Simulation summary

- ordered AlP0.375As0.625 (Amm2, orthorhombic): PBEsol formation enthalpy -0.48 eV atom⁻¹
- Ba2ZrPbO6 (P4/mmm, tetragonal): PBEsol formation enthalpy -2.61 eV atom⁻¹
- ordered NbAs0.5P0.5 (P1, triclinic): r2SCAN average volume per atom 16.7 Å3/atom
- Pb2ZrTiO6 (P4mm, tetragonal), -1.2% biaxial strain parallel to (100): PBE (remark: doubtful) effective mass of electrons 0.90 m_e
- In2Ga2AlSb5 (C222, orthorhombic): PET-OMAD-S (machine-learned potential) K0 44 GPa
- TaSiGe2 (P-4m2, tetragonal): PBEsol average volume per atom 23.0 Å3/atom
- Li4Cd2SnGeS8 (Pm, monoclinic), pressure: 0.5 GPa: PBEsol average volume per atom 21.4 Å3/atom
- Sr6CN2Se (P4/mmm, tetragonal): PBEsol mass density 4.315 g/cm³, avg. NN distance rNN 2.686 Å, lattice parameter along the a axis 4.971 Å, c lattice constant 10.04 Å, mean distance between the selenium site and the 12 closest atoms 3.663 Å
- epsilon-CoSi, +1.5% biaxial strain parallel to (111): PET-MAD-S 1.6 (machine-learned potential) softest optical mode frequency at q = 0 (negative if unstable) 174.3 cm⁻¹
- 3R-MoS2 (R3m, rhombohedral), -0.75% biaxial strain parallel to (0001): PBE+D3(BJ) average volume per atom 17.0 Å3/atom; vs experiment: unstrained MoS2 (R3m): volume = 17.68 Å³/atom (diffraction)
- CdHgSeTe (Pmm2, orthorhombic): Stillinger-Weber (force field) average volume per atom 30.8 Å3/atom
- WMoS2Se2 (P-6m2), -4.5% biaxial strain in the (0001) plane: HSE06@PBE computed band gap 1.25 eV; vs experiment: WMoS2Se2 (alloy, P63/mmc): optical gap = 1.74 eV (nanostructure, UV-Vis absorbance)
- WC-type WN: PBEsol mass density 16.26 g/cm³, avg. NN distance rNN 2.185 Å, lattice parameter along the a axis 2.845 Å, c lattice constant 2.882 Å, minimum nearest-neighbour distance for W 2.185 Å; vs experiment: density = 15940 kg/m³, or 15.94 g/cm³ (hexagonal), a = 2.893, c = 2.826 Å (simple hexagonal, 298 K)
- Al3Au (Pm-3m, cubic): PET-OMat-S (machine-learned potential) (remark: without LO-TO splitting) top zone-centre optical mode 277 cm⁻¹
- Ca4ZnO5 (I4/mmm, tetragonal): PBE softest optical mode frequency at q = 0 (negative if unstable) -165.4 cm⁻¹
- PtMoSe3Te (P3m1, trigonal): r2SCAN+rVV10 (remark: doubtful: it includes the strain energy of another functional's geometry) formation enthalpy -0.19 eV atom⁻¹